Simulation summary

We ran r2SCAN meta-GGA on Gd12Al12O35 (P1) (remark: the magnetic order is undecided) and found that its net magnetic moment is 0.00 μB per atom.

When the (0001) surface of Ni5Pt3O12 (R3c) (slab: large) is calculated with r2SCAN meta-GGA, the adsorption energy of NH3 by r2SCAN is -1.21 eV.

We ran r2SCAN meta-GGA on BiO2 (Pna21) and found that its volume is 14.8 Å³ per atom. Experimentally, BiO2 (P21/m) has a volume of 23.80 Å³/atom (298 K, diffraction).

We ran r2SCAN meta-GGA on Sr2Ni3 (R-3m) and found that its formation energy is -0.05 eV per atom.

When HfTi2Au6 (Immm) is calculated with r2SCAN meta-GGA, the shear modulus is 53 GPa and the Young's modulus is 144 GPa.

When Fe10Al (I4/mmm) is calculated with r2SCAN meta-GGA, the largest atomic moment is 2.83 μB, the magnetisation is 2.29 T, the size of the spin polarisation at Fermi level is 50 % and the lead of parallel spins over the best other order is 8 meV per magnetic atom.

We ran HSE06+D3 on diphosphorus triselenide (P21/c) and found that its computed band gap is 2.23 eV.

When ZnNiF6 (01-12) (R-3) is calculated with HSE06, as a correction to r2SCAN+rVV10, the ionisation energy by HSE06 is 11.62 eV.

We ran r2SCAN meta-GGA on VRuBe2 (I4/mmm) and found that its net magnetic moment is 0.00 μB per atom.

We ran r2SCAN+rVV10 on NaBaInS3 (Cmcm) and found that its volume is 23.5 Å³ per atom.

When Ac3BC2N (110) (P2/m) is calculated with r2SCAN meta-GGA, the surface energy is 0.73 J/m².

When Hf7N (P63/mmc) is calculated with r2SCAN meta-GGA, the bulk modulus is 127 GPa.